C2Si3 (R-3m)
functional: DFT-PBEsol
remark: without LO-TO splitting
ω_max(Γ): 1018 1/cm

MgAg2In (Fm-3m), on the lattice of LiAg2In
functional: CHGNet 0.3.0 (machine-learned potential)
remark: without LO-TO splitting
ω_max(Γ): 196 1/cm

CrAl2B2 (Imm2)
functional: PET-OMat-S (machine-learned potential)
remark: without LO-TO splitting
ω_max(Γ): 941 1/cm

PbGe3 (P3m1), at the lattice parameters of SnGe3
functional: PET-MAD-S 1.6 (machine-learned potential)
remark: without LO-TO splitting
ω_max(Γ): 281 1/cm

Sr2NbSnO6 (P4/mmm)
functional: PW91
remark: without LO-TO splitting
ω_max(Γ): 659 1/cm

Se (P3121)
functional: DFT (LDA)
remark: without LO-TO splitting
ω_max(Γ): 198 1/cm
experiment: highest zone-centre phonon = 237 cm⁻¹ (trigonal, A1 mode, Raman scattering)

Ta2WCN2 (Pm)
functional: PET-OMat-S (machine-learned potential)
remark: without LO-TO splitting
ω_max(Γ): 724 1/cm

L10 TiGa (P4/mmm), (001)-plane biaxial strain: +2.4%
functional: SCAN
remark: without LO-TO splitting
ω_max(Γ): 232 1/cm

CuGa2GeN4 (P-6m2)
functional: PET-MAD-S 1.6 (machine-learned potential)
remark: without LO-TO splitting
ω_max(Γ): 716 1/cm

LaIrP (I41md), -2.25% biaxial strain in the (110) plane, other dimensions held
functional: DFT-r2SCAN
remark: without LO-TO splitting
ω_max(Γ): 368 1/cm

Li5Cl4Br (I4/mmm)
functional: DFT-PBEsol
remark: without LO-TO splitting
ω_max(Γ): 368 1/cm
experiment: LiBr0.2Cl0.8 (alloy, Fm-3m): highest zone-centre phonon = 189 cm⁻¹ (film, 295 K, far-infrared transmission minimum)

zinc-blende CdTe (F-43m), +3.6% uniaxial strain along [001]
functional: AM05
remark: without LO-TO splitting
ω_max(Γ): 138 1/cm
experiment: unstrained CdTe (F-43m): highest zone-centre phonon = 141 cm⁻¹ (Raman scattering)

Al3PAs2 (Cmc21)
functional: GFN1-xTB (tight binding)
remark: without LO-TO splitting
ω_max(Γ): 405 1/cm

Cu6S4SeTe (P3m1)
functional: DFT-PBEsol
remark: without LO-TO splitting
ω_max(Γ): 337 1/cm

Ga5P3As2 (R3m)
functional: GFN1-xTB (tight binding)
remark: without LO-TO splitting
ω_max(Γ): 336 1/cm

Sc7GaN8 (P2/m)
functional: PET-OMat-S (machine-learned potential)
remark: without LO-TO splitting
ω_max(Γ): 650 1/cm

GeZr2O6 (C222)
functional: DFT-r2SCAN
remark: without LO-TO splitting
ω_max(Γ): 998 1/cm

BeCdSeS (Pmm2)
functional: SevenNet-l3i5 (machine-learned potential)
remark: without LO-TO splitting
ω_max(Γ): 518 1/cm

hcp Y (P63/mmc), +2.4% biaxial strain in the (0001) plane
functional: DFT-PBE
remark: without LO-TO splitting
ω_max(Γ): 157 1/cm

BiSbSe3, nanosheet
functional: MACE-MPA-0 (machine-learned potential)
remark: without LO-TO splitting
ω_max(Γ): 215 1/cm

rock-salt AgCl (Fm-3m)
functional: DFT-PBE
remark: without LO-TO splitting
ω_max(Γ): 93 1/cm
experiment: highest zone-centre phonon = 119 cm⁻¹ (25 K, far-infrared reflection)

WSeTe, nanosheet
functional: rev-vdW-DF2
remark: without LO-TO splitting
ω_max(Γ): 274 1/cm

SiGe (P63mc), (11-20) in-plane biaxial strain of -4.5%, no out-of-plane cell relaxation
functional: GFN1-xTB (tight binding)
remark: without LO-TO splitting
ω_max(Γ): 514 1/cm
experiment: Si0.5Ge0.5 (diamond-type random alloy, Fd-3m): highest zone-centre phonon = 490 cm⁻¹ (film, 300 K, Raman scattering)

half-Heusler MnNiSb (F-43m)
functional: DFT-PBEsol
remark: without LO-TO splitting
ω_max(Γ): 238 1/cm